KMnCl3 (Pm-3m) was studied in GGA-PBEsol, where its V/N equals 23.8 Å^3/atom.
Within MS1, Ti4CuAl5 (P4/mmm) is found to have a theoretical bandgap energy of 0.00 eV.
CoAu4Cu5 (P3m1) was studied in DFT-LDA (remark: doubtful: it includes the strain energy of another functional's geometry), where its ΔE_f equals 0.18 eV per atom.
YFe3Ni2 (P6/mmm) was studied in PBEsol+DMFT, where its maximum long-time d-shell magnetic moment in the paramagnetic phase equals 1.655 μB, its largest equal-time local magnetic moment of any d shell equals 2.289 μB and its m*/m_band equals 3.257.
Within PET-OMat-S (machine-learned potential), tetragonal cesium superoxide (-1.2% biaxial strain in the (001) plane) is found to have a strain energy E_s of 1.042 meV/atom and a mean in-plane stress (negative in compression) of -0.582 GPa.
ScMnCu2 (P4/mmm) was studied in PBEsol+DMFT, where its maximum long-time d-shell magnetic moment in the paramagnetic phase equals 2.629 μB and its largest equal-time local magnetic moment of any d shell equals 2.983 μB.
Within rev-vdW-DF2, As2SO2 (#5) (+4.5% biaxial strain in the (001) plane) is found to have a theoretical minimum direct band gap of 2.711 eV.
β-CuCNS (R3m) was studied in HSE, where its length of lattice vector a equals 3.899 Å, its unit-cell parameter c equals 16.43 Å, its ρ equals 2.802 g cm⁻³, its average distance from each atom to its closest neighbor equals 1.479 Å, its shortest bond length from S to its first coordination sphere equals 1.657 Å and its maximum first-shell bond length around sulfur equals 1.657 Å. When it is measured, a = 3.857, c = 16.449 Å (3-layer polytype, powder X-ray diffraction). When CuCNS (phase not stated) is measured, the density is 2.85 g/cm³ (described as amorphous powder).
Within r²SCAN, ZrTa2Si2 (P4/mbm) is found to have a ΔE_f of -0.68 eV per atom.
Within DFT-LDA, Ag4SnSb (#99) is found to have an electronic DOS in a window of about ±0.2 eV centered on the Fermi energy of 0.276 states/eV per atom.
FeOI (#13) was studied in PBE0, where its total magnetic moment per atom equals 0.00 Bohr magnetons per atom.
Within r2SCAN+D3(BJ), C18H8N4O2 (#12) (at 1 GPa) is found to have a V/N of 9.1 Å^3/atom. Experimentally, C18H8N4O2 (C2/m) at ambient pressure has a volume of 10.04 Å³/atom (296 K, diffraction).